Simulation summary

compound  symmetry  system  expt.  theory  remark  work function [eV]
C (carbon)  R-3m  two-dimensional crystal, 1-layer-thick film  C (P63/mmc): work function = 4.8 eV (film, 7 layers, Kelvin probe force microscopy in ultra-high vacuum)  HSE06 hybrid DFT  doubtful  4.3
CIY  C2/m  two-dimensional crystal, 1-layer-thick film  -  PBE+D3(BJ)  -  4.4
elemental gallium-I(001) slab  -  11.2 Å thin film  Ga (Cmce): work function = 4.2 eV (metallic)  rSCAN  -  4.2
orthorhombic iridium monosilicide(001) slab  -  9.5 Å thin film  IrSi (Pnma): work function = 5.08 eV (photoemission in UHV)  DFT (PBE)  -  4.7
2H-tantalum(IV) sulfide  -  two-dimensional crystal, 2-layer slab  TaS2 (P63/mmc): work function = 5.6 eV  r2SCAN meta-GGA  -  6.1
L11 CuNi(11-20) slab  -  3.8 Å thin film  -  DFT (PBE)  -  4.5
CoNiSi4(11-20) slab  R-3m  3.8 Å thin film  -  rev-vdW-DF2  -  4.7
GeNi2Si(100) slab  Pmn2_1  10.2 Å thin film  -  DFT (PBE)  -  4.7